DFT results

N2O3Ti3 (Cm) | r2SCAN meta-GGA | calculated maximum gap around the Fermi energy: 1.976 eV | calculated electronic gap between occupied and empty levels: 1.976 eV
monoclinic zirconia (P2_1/c), Nb incorporated on the Zr sublattice (Nb_{Zr}), x_Nb = 25% | PBE0 | calculated maximum gap around the Fermi energy: 2.943 eV | calculated electronic gap between occupied and empty levels: 2.348 eV | total spin magnetic moment of the cell: 1 Bohr magnetons | largest on-site spin moment: 0.824 Bohr magnetons [experiment: undoped ZrO2 (P21/c): band gap 5.5 eV]